First-principles data

1. intermetallic RuCo3 (P-6m2), Ru(Co)× (next to 9 Co and 3 Ru), periodic cell with 36 atoms: DFT-PBEsol density of electronic states g(E) within roughly 0.4 eV on either side of the Fermi level 1.145 states/eV per atom, spin polarization near the Fermi level -10.40 %, net spin magnetic moment per cell 34.01 μ_B, highest spin magnetic moment among all atomic sites 1.672 μ_B
2. Sn2Ge3Si7 (Pm), Ge(Si)× (site 4 of 7), pure-element reservoirs, 24-atom supercell: DFT-PBEsol defect formation enthalpy ΔH_f -0.1 eV
3. Mo2W2SeTe7 (Cm): r2SCAN+rVV10 volume 25 Å3/atom
4. barium strontium niobium oxide Ba3SrNb2O9 (P-3m1), Cl(O) (6-fold site), site fraction 1/18: DFT-PBEsol (remark: doubtful) net spin magnetic moment per cell 0.376 μ_B, highest spin magnetic moment among all atomic sites 0.076 μ_B
5. LaSe2 (P21/c), (001) surface, 12.6 Å film: DFT (r2SCAN) mean nearest-neighbor separation 2.764 Å, z_max − z_min of the slab's atomic positions 10.96 Å, shortest nearest-neighbor distance 2.463 Å
6. Mg14GaSn (P-6m2): BLYP density of electronic states g(E) within roughly 0.4 eV on either side of the Fermi level 0.419 states/eV per atom
7. zinc titanium oxide Zn2TiO4 (P4_322), Bi(Zn) (6-fold site), site fraction 1/8: PBEsol+SOC net spin magnetic moment per cell 0.923 μ_B, highest spin magnetic moment among all atomic sites 0.349 μ_B, maximum absolute local orbital moment 0.015 μ_B
8. titanium zinc germanide Ti2ZnGe3, (110)-cut slab, thickness ≈ 8 Å, indices referred to the ordered cell: DFT-PBEsol a-axis lattice constant 5.163 Å, unit-cell parameter b 13.81 Å, mean nearest-neighbor separation 2.552 Å, vertical height h between the lowest and highest atoms 6.960 Å
9. ZrHfSSe3 (P2/m): DD-r2SCANH calculated widest DOS gap near the Fermi level E_F 1.093 eV, calculated gap between the highest occupied and lowest unoccupied levels 1.093 eV
10. intermetallic Ir3Pt(11-20) surface (R-3m), 4.1 Å thick: DFT (LDA) calculated band-gap energy 0.0 eV
11. omega-phase Ti, Ge(Ti) (14-fold site), site fraction 1/36: MACE-MPA-0 (machine-learned potential) substitution energy E_sub -1.1 eV
12. TaZrS2Te2 (P3m1), Ta(Zr)×, periodic cell with 24 atoms: HSE06+D3(BJ) density of electronic states g(E) within roughly 0.4 eV on either side of the Fermi level 0.439 states/eV per atom
13. europium iron phosphide EuFe2P2 (I4/mmm): DFT-PBEsol net magnetization 1.4 μB/atom; vs experiment: saturation moment per atom 1.34 μB (ThCr2Si2-type, powder, 2 K, magnetization vs field)
14. rhodium indium selenide Rh4InSe8 (I-4m2), S(Se) (4-fold site), site fraction 1/16: PET-OMat-S (machine-learned potential) substitution energy E_sub -0.1 eV
15. Bi2Sb2S3Se3, P(Sb) (6-fold site) in a sheet, site fraction 1/12: hybrid DFT (HSE06) (remark: doubtful) VBM depth below vacuum 5.9 eV
16. intermetallic TaCo4Ag (F-43m), V(Ta)×, periodic cell with 24 atoms: PBEsol+DMFT max. long-lived d moment (PM state) 0.612 μ_B, largest instantaneous d-shell moment m_inst 1.537 μ_B